Task: estimate the MS-B86bl result for VBiO3 (Pnma).
Answer: net magnetic moment 0.40 μB/atom

Q: What does DFT (PBEsol) give for the (11-20) surface of IrCo7 (R-3m) (5.1 Å film)?
A: The computed band gap is 0.00 eV.

Q: What does PET-OMat-S (machine-learned potential) give for Pb_Si in Co2FeSi (Fm-3m) (1 of 8 replaced)?
A: The substitution energy is 3.38 eV.

Task: estimate the DFT (PBEsol) result for a (11-20) slab of Li2SrSe2 (P-3m1) (slab thickness = 6.4 Å).
Answer: electron affinity 2.37 eV

Q: What does DFT (r2SCAN) give for W5Si3 (C2/c)?
A: The lattice constant a is 10.81 Å, the lattice constant b is 9.616 Å and the lattice constant c is 4.943 Å.

Task: estimate the DFT (PBEsol) result for CsGaO2 (C2/m).
Answer: computed band gap 2.31 eV

Q: What does DFT (r2SCAN) give for Fe_Zn in hexagonal zinc selenide (dopant: Fe, 5.56%)?
A: The net spin moment of the cell is 4 μB and the largest spin moment on one atom is 3.437 μB.

Q: What does hybrid DFT (HSE06) give for the (110) surface of ZnCN2 (I-42d) (6.2 Å film) (remark: doubtful: the cells may differ in a second way, such as a distortion that only some of them made, so their differences needn't come from the stated change)?
A: The computed band gap is 4.81 eV.
When bulk ZnCN2 (I-42d) is measured, the band gap is 4.32 eV (indirect gap).

Q: What does hybrid DFT (HSE06) give for a (100) slab of Ce2Pd2Pb (P4/mbm) (slab thickness = 3.9 Å)?
A: The density of states within about 0.2 eV of the Fermi level is 1.129 states/eV per atom.

Task: estimate the DFT (r2SCAN) result for V_N^{0} in RaThN2 (P6_3/mmc) (32-atom supercell) (remark: doubtful).
Answer: net spin moment of the cell 0.291 μB and largest spin moment on one atom 0.026 μB

Q: What does DFT (PBEsol) give for Mg_Au (site 1 of 2) in potassium tetrachloroaurate (P2_1/c) (1 of 4 replaced)?
A: The lattice constant a is 8.551 Å, the lattice constant b is 6.290 Å, the lattice constant c is 12.52 Å, the mean distance from the doped site to its 4 nearest neighbours is 2.447 Å and the change in volume per atom is -0.221 %.

Q: What does HISS+SOC give for a (111) slab of cubic potassium hexabromoiridate(IV) (slab thickness = 17.6 Å)?
A: The computed band gap is 0.00 eV.

Task: estimate the DFT (LDA) result for a (0001) slab of hcp cobalt (slab thickness = 9.9 Å).
Answer: net magnetic moment 1.58 μB/atom

Task: estimate the DFT (LDA) result for Ti_i^{0} in HfTiSi (Pnma) (24-atom supercell).
Answer: density of states within about 0.4 eV of the Fermi level 0.907 states/eV per atom

Task: estimate the DFT (PBEsol) result for a (110) film of CaScZnGa (approx. thickness 7 Å, Ba instead of the outermost Ca).
Answer: density of states within about 0.2 eV of the Fermi level 0.728 states/eV per atom

Task: estimate the DFT (PBEsol) result for V_Te^{0} (next to 1 Mn and 5 Sn) in MnSn4Te5 (I4) (30-atom supercell) (remark: not the ground state).
Answer: mean outward shift of the defect site's first shell of neighbours -0.601 Å and largest shift of a host atom 3.079 Å